Simulation summary

Ho$_{3}$Pt$_{3}$PbGe$_{2}$ in #189 was studied in DFT (PBE), where its volume equals 20.9 Å³ per atom.
Cs$_{2}$CoO$_{2}$ in #139 was studied in r2SCAN+rVV10, where its volume equals 26.0 Å³ per atom.
Zn$_{2}$VO(PO$_{4}$)$_{2}$ in #108 was studied in r2SCAN+U, where its volume equals 12.9 Å³ per atom. Experiment gives it a volume of 12.85 Å³/atom (293 K, diffraction).
Within DFT (r2SCAN), LiSrScF$_{6}$ in #14 is found to have a volume of 13.5 Å³ per atom.
NaHCl$_{2}$ in #194 was studied in rev-vdW-DF2, where its volume equals 23.6 Å³ per atom.
Within DFT (PBE), LiCrSe$_{2}$ in #227 is found to have a volume of 18.5 Å³ per atom.
silicon carbide in #148 was studied in DFT (PBE), where its volume equals 12.0 Å³ per atom. In the lab, SiC (R3m) shows a volume of 10.36 Å³/atom (diffraction).
Within DFT (r2SCAN), Na$_{7}$CuF$_{9}$ in #1 is found to have a volume of 12.8 Å³ per atom.
Within r2SCAN+rVV10, Mg(ClO$_{4}$)$_{2}$·2H$_{2}$O in #12 is found to have a volume of 10.7 Å³ per atom.
PaGe$_{2}$Si in #123 was studied in DFT (r2SCAN), where its volume equals 18.6 Å³ per atom.
Within r2SCAN+rVV10, BaSr$_{2}$BN$_{3}$ in #99 is found to have a volume of 18.4 Å³ per atom.
Within hybrid DFT (HSE06), tetralithium orthosilicate in #137 is found to have a volume of 10.2 Å³ per atom.
Within r2SCAN+D4, Hg$_{3}$AlI$_{4}$ in #2 is found to have a volume of 38.3 Å³ per atom.
ordered TlI$_{0.5}$Br$_{0.5}$ in #166 was studied in r2SCAN+rVV10, where its volume equals 38.8 Å³ per atom.
Within r2SCAN+rVV10, lithium metavanadate in #15 is found to have a volume of 9.9 Å³ per atom.
Within DFT (PBEsol), rhombohedral potassium niobium oxide in #160 is found to have a volume of 12.8 Å³ per atom. Measurements on KNbO3 (P4mm) find a volume of 12.98 Å³/atom (diffraction).